Computed values

Compound; Space group; System; Method; Result; experiment
GaAl(BO3)2; P2/c; -; HSE06; ΔHf -2.52 eV atom⁻¹; -
O2 Se1 Tm2; P63/mmc, hexagonal; -; r2SCAN; "calculated density 9.08 g/cc; E_hull (compound itself excluded from the hull) -68 meV/atom"; -
C4 K9 N11; P-1, triclinic; start: HSE06; G0W0@HSE06; "lowest direct QP gap from one-shot GW starting from HSE06 5.88 eV; excess of the smallest direct quasiparticle bandgap over the fundamental one in one-shot GW from HSE06 0.10 eV"; -
Cr1 Cs2 Mn2 Se4; Ibam, orthorhombic; -; HSE06; calculated band gap Eg 2.02 eV; -
Mn1 Se1; Pm-3n, cubic; -; r2SCAN; "calculated density 5.06 g/cc; E_hull (compound itself excluded from the hull) 286 meV/atom; cohesive energy per atom 3.53 eV atom⁻¹"; "Mn1 Se1 (cubic, Fm-3m): density = 5.45 g/cm³ (298 K); Mn1 Se1 (α, Fm-3m): cohesive energy = 697.5 kJ/mol (298 K, mass spectrometry)"
ordered Cs0.5Na0.5Si; C2/c, monoclinic; -; r2SCAN; magnetic moment per atom 0.00 μB per atom; -
Al1 Zr2; Cmmm, orthorhombic; -; r2SCAN; average volume per atom 20.5 Å3/atom; -
Gd1 S1; Fm-3m, cubic; -; r2SCAN; "calculated density 7.20 g/cc; E_hull (compound itself excluded from the hull) -246 meV/atom; cohesive energy per atom 5.76 eV atom⁻¹; DOS at EF 0.45 per eV per atom"; density = 7.26 g/cm³ (cubic), cohesive energy = 266 kcal/mol (mass spectrometry)
Ag1 Au1 Gd1; Imm2, orthorhombic; -; r2SCAN; magnetic moment per atom 2.51 μB per atom; -
B1 O3 Rb3; P-1, triclinic; -; PBE; ΔHf -1.84 eV atom⁻¹; -
C1 F2 Th2; R-3m, rhombohedral; -; r²SCAN+rVV10; magnetic moment per atom 0.00 μB per atom; -
Ba1 Cu2 O2; P-3m1, trigonal; -; r2SCAN; average volume per atom 23.1 Å3/atom; Ba1 Cu2 O2 (I41/amd): volume = 16.48 Å³/atom (diffraction)